Task: estimate the HSE06 result for Sc<sub>2</sub>Ge<sub>2</sub>Se<sub>5</sub> (space group No. 164).
Answer: calculated band gap 1.19 eV

Q: What does PBE0+D3(BJ) give for Al<sub>2</sub>ScLaO<sub>6</sub> (space group No. 14)?
A: The calculated band gap is 5.91 eV.

Q: What does HSE06@PBE give for AlGaN<sub>2</sub> (space group No. 156)?
A: The calculated band gap is 4.22 eV.

Q: What does WC give for GaScY<sub>2</sub>N<sub>4</sub> (space group No. 166) (cell parameters taken from Y<sub>2</sub>ScInN<sub>4</sub>)?
A: The calculated band gap is 0.66 eV.

Q: What does HSEsol give for Si-I?
A: The calculated band gap is 1.13 eV.
As measured, Si (Fd-3m) has a band gap of 1.1 eV (diamond structure, 0 K).

Task: estimate the PBE result for SnTiPbSrO<sub>6</sub> (space group No. 25) (cell parameters taken from BaSrTiSnO<sub>6</sub>).
Answer: calculated band gap 2.65 eV

Task: estimate the GW (G0W0 from PBEsol) result for anatase-type ZrO2 (space group I41/amd) (+3% uniaxial strain along [001]).
Answer: calculated band gap 5.91 eV
In experiments on unstrained ZrO2 (P21/c), the band gap is 5.5 eV.

Task: estimate the WC result for zinc-blende BP (space group No. 216).
Answer: calculated band gap 1.16 eV
Experimentally, it has a band gap of 2.0 eV (298 K).

Q: What does LDA (VWN) give for a 2D sheet of ZrSSe?
A: The calculated band gap is 0.54 eV.

Task: estimate the LDA result for TiSi3C4 (space group P3m1) (on the lattice of ZrSi3C4).
Answer: calculated band gap 1.03 eV

Q: What does r2SCAN give for a 2D sheet of SnO (uniaxially strained by -3% along a shortest lattice vector)?
A: The calculated band gap is 3.35 eV.

Q: What does HSE06 give for WPbO<sub>5</sub> (space group No. 38)?
A: The calculated band gap is 1.82 eV.

Q: What does PBE give for InB<sub>2</sub>AlN<sub>4</sub> (space group No. 156)?
A: The calculated band gap is 0.56 eV.

Task: estimate the GW (G0W0 from PBE) result for CsCl-type RbBr (space group No. 221).
Answer: calculated band gap 6.32 eV
Experiment gives RbBr (NaCl structure, Fm-3m) a band gap of 7.2 eV.

Q: What does HSE06 give for α-SnCsI<sub>3</sub> (space group No. 221)?
A: The calculated band gap is 0.85 eV.

Task: estimate the PBE result for MoZrHf<sub>2</sub>C<sub>4</sub> (space group No. 12).
Answer: calculated band gap 0.00 eV

Task: estimate the HSE06 result for Zn<sub>2</sub>SSe (space group No. 26).
Answer: calculated band gap 2.96 eV

Task: estimate the GLLB-SC result for KNCO (space group No. 160).
Answer: calculated band gap 8.82 eV

Q: What does PBE give for GaIn<sub>2</sub>As<sub>3</sub> (space group No. 186) (under biaxial strain of -1% in the (0001) plane)?
A: The calculated band gap is 0.00 eV.

Q: What does PBE0 give for CsFeS2 (space group Immm)?
A: The calculated band gap is 3.38 eV.

Q: What does PBE give for MoTiHf<sub>2</sub>Si<sub>2</sub> (space group No. 11) (+2.4% (010) biaxial strain, out-of-plane dimension fixed)?
A: The calculated band gap is 0.00 eV.

Q: What does r2SCAN give for CdZn4SSe4 (space group Imm2) (+1.2% shear strain between [001] and [100])?
A: The calculated band gap is 1.73 eV.

Task: estimate the PBEsol result for Se (space group No. 152) (pressure: 4 GPa) (remark: doubtful: the gap is so narrow that the bands may be crossed or inverted).
Answer: calculated band gap 0.04 eV
Experiment gives Se (trigonal) at ambient pressure a band gap of 1.8 eV (300 K, direct).

Q: What does AM05 give for ScAl2N3 (space group P3m1)?
A: The calculated band gap is 2.88 eV.

Task: estimate the HSE06@PBE result for beta-Si3N4 (space group P63/m).
Answer: calculated band gap 5.79 eV
As measured, Si3N4 (amorphous) has a band gap of 5.0 eV (stoichiometric).

Task: estimate the HSE06@PBE result for cubic ZrBaO<sub>3</sub> (+4.5% (001) biaxial strain, out-of-plane dimension fixed).
Answer: calculated band gap 4.62 eV
In experiments on unstrained ZrBaO3 (cubic perovskite, Pm-3m), the band gap is 4.8 eV (powder, UV-visible spectroscopy).

Task: estimate the PBE result for ZrHf<sub>2</sub>O<sub>6</sub> (space group No. 71).
Answer: calculated band gap 3.60 eV

Q: What does PBE give for Al<sub>2</sub>GaInO<sub>6</sub> (space group No. 146) (-2.4% uniaxial deformation along [0001])?
A: The calculated band gap is 3.14 eV.

Q: What does HSE06@PBE give for AlBNAs (space group P-6m2) (+0.5% biaxial strain in the (0001) plane)?
A: The calculated band gap is 1.03 eV.

Task: estimate the PBE0 result for Al3NP2 (space group P3m1) (on the lattice of Ga3NP2).
Answer: calculated band gap 1.61 eV

Task: estimate the HSE06@PBE result for AlGa<sub>3</sub>O<sub>6</sub> (space group No. 146).
Answer: calculated band gap 4.67 eV
As measured, Al0.5Ga1.5O3 (alloy, monoclinic beta, C2/m) has a band gap of 5.15 eV (film, XPS energy loss onset).

Task: estimate the HSE06@PBE result for spinel Ga<sub>2</sub>CdO<sub>4</sub> (remark: doubtful: the k-points may have missed a band edge, or a crossing of bands).
Answer: calculated band gap 3.04 eV
When Ga2CdO4 (Fd-3m) is measured, the band gap is 3.5 eV (powder, diffuse reflectance).